Benchmark for C20H18N4O4 (P-1)

Volume. Experiment gives 9.52 Å³/atom (296 K, diffraction). Calculations give 8.92 Å³/atom with r2SCAN+rVV10.